1. Co<sub>5</sub>B<sub>2</sub> (cobalt boride) in Cmmm, orthorhombic: mBEEF magnetic moment per atom 0.99 μ_B/atom
2. AlAg2NaCl6 in R3, (10-10)-plane biaxial strain: +1.6%: r2SCAN meta-GGA c-axis lattice parameter 17.60 Å, calculated density 3.521 g cm⁻³, avg. NN distance r<sub>NN</sub> 2.432 Å, shortest bond length from Ag to its first coordination sphere 2.604 Å, largest Ag–ligand distance in the first coordination shell 3.043 Å, strain along the (10-10) plane normal -1.563 %
3. Ir-Ru compound IrRu in P-3m1, trigonal: HSE06 hybrid DFT calculated bandgap energy 0.00 eV
4. C<sub>4</sub>H<sub>4</sub>TlI<sub>3</sub>N<sub>2</sub> in P-1, triclinic: HSEsol+SOC calculated smallest direct gap 2.693 eV
5. Ir3Si2 in P-3m1, +1% biaxial strain in the (0001) plane: HSE12s calculated bandgap energy 0.00 eV
6. Fe<sub>6</sub>In<sub>2</sub>SnSb (iron indium tin antimonide) in P-6m2, hexagonal: SevenNet-0 (machine-learned potential) C44 26.91 GPa, Hill-averaged Poisson ratio 0.383, longitudinal wave speed c<sub>L</sub> in a polycrystal 4.099 km s⁻¹, polycrystalline shear wave velocity 1.788 km s⁻¹, Debye temperature from elastic constants 234.9 K
7. Hg<sub>2</sub>Cd<sub>3</sub>Se<sub>4</sub>Te in Imm2, orthorhombic: HSE06 hybrid DFT atomic volume 30.4 Å^3/atom
8. hafnium diselenide (HfSe<sub>2</sub>) in R-3m, rhombohedral: HSE06+D3 (remark: doubtful: two programs disagree under rev-vdW-DF2) calculated bandgap energy 1.11 eV [observed: HfSe2 (P-3m1): band gap 1.1 eV]
9. ZrRhP (zirconium rhodium phosphide) in Pnma, orthorhombic: r2SCAN meta-GGA formation energy -1.40 eV per atom
10. W<sub>3</sub>Se<sub>3</sub>S<sub>2</sub>Te in Cm, monoclinic, +6.75% [100]/[010] shear strain: DFT-LDA electron effective mass 0.58 m_e
11. K<sub>2</sub>NaYCl<sub>6</sub> (potassium sodium yttrium chloride) in R-3, rhombohedral, (0001)-plane biaxial strain: +3%: HSE06 hybrid DFT a-axis length 7.742 Å, c-axis lattice parameter 17.73 Å, calculated density 2.181 g cm⁻³, avg. NN distance r<sub>NN</sub> 2.782 Å, shortest bond length from Na to its first coordination sphere 2.885 Å, largest Na–ligand distance in the first coordination shell 2.885 Å
12. Co-Pt compound CoPt in P-3m1, trigonal, fixed CoNi cell: GGA-PBEsol density of states N(E) averaged over approximately E<sub>F</sub> ± 0.2 eV 0.660 states/eV per atom, avg. Fermi velocity v<sub>F</sub> 5.267 10⁵ m/s, spin polarization near E<sub>F</sub> -14.90 %, highest spin moment of any atom 1.615 μB [observed: unstrained CoPt (CuAuI type, P4/mmm): ordered moment 1.6 μB (for Co, ordered)]
13. LiCuSO<sub>4</sub> in I-4, tetragonal: vdW-DF electron effective mass 0.57 m_e
14. LuOH in F-43m, cubic: HSE06 hybrid DFT calculated bandgap energy 5.06 eV
15. Fe-Pt-Pd-Cu compound FePtPdCu in I-4m2, tetragonal: MS2 density of states N(E) averaged over approximately E<sub>F</sub> ± 0.2 eV 0.414 states/eV per atom, avg. Fermi velocity v<sub>F</sub> 5.550 10⁵ m/s, spin polarization near E<sub>F</sub> -35.76 %, highest spin moment of any atom 3.227 μB
16. CsLiTeBr<sub>4</sub>Cl<sub>2</sub> in C2, monoclinic: r2SCAN meta-GGA (remark: doubtful) reciprocal of the direction-averaged inverse hole effective mass 5.068 m_e
17. Ca-Ag compound CaAg<sub>2</sub> in Imma, orthorhombic, (001)-plane biaxial strain: +2%, cell clamped out of plane: CHGNet 0.3.0 (machine-learned potential) strain-induced change in total energy 4.660 meV atom⁻¹, average in-plane normal stress (+ tensile, − compressive) 1.556 GPa
18. barium aluminate (BaAl<sub>2</sub>O<sub>4</sub>) in P6<sub>3</sub>22, hexagonal, (0001)-plane biaxial strain: +2.4%: optPBE-vdW electron effective mass 0.44 m_e
19. KOsOBr<sub>4</sub> in C2/m, monoclinic: MS-PBEl density of states N(E) averaged over approximately E<sub>F</sub> ± 0.2 eV 0.944 states/eV per atom
20. V-Zn compound V<sub>8</sub>Zn in I4/mmm, tetragonal, uniaxial [100] strain of +1%, laterally clamped: r2SCAN meta-GGA strain-induced change in total energy 0.565 meV atom⁻¹, longitudinal stress in uniaxial tension (+) or compression (−) 1.828 GPa
21. SrCd<sub>2</sub>Cl<sub>6</sub> (strontium cadmium chloride) in C2/m, monoclinic: DFT-LDA electron effective mass 0.40 m_e
22. Ta-W compound TaW<sub>5</sub> in C2/m, monoclinic: EAM (force field) B<sub>0</sub> 286 GPa
23. Hf3SiO in Cmcm: r2SCAN meta-GGA calculated density 12.26 g cm⁻³, avg. NN distance r<sub>NN</sub> 2.345 Å, a-axis length 3.430 Å, b-axis length 10.96 Å, c-axis lattice parameter 8.351 Å, mean Hf-site bond distance (CN = 2) 2.296 Å
24. Ti-Ru-Al compound Ti<sub>3</sub>Ru<sub>2</sub>Al in P4/mmm, tetragonal, fixed Ti<sub>3</sub>Cu<sub>2</sub>Al cell: HSE06 hybrid DFT calculated bandgap energy 0.00 eV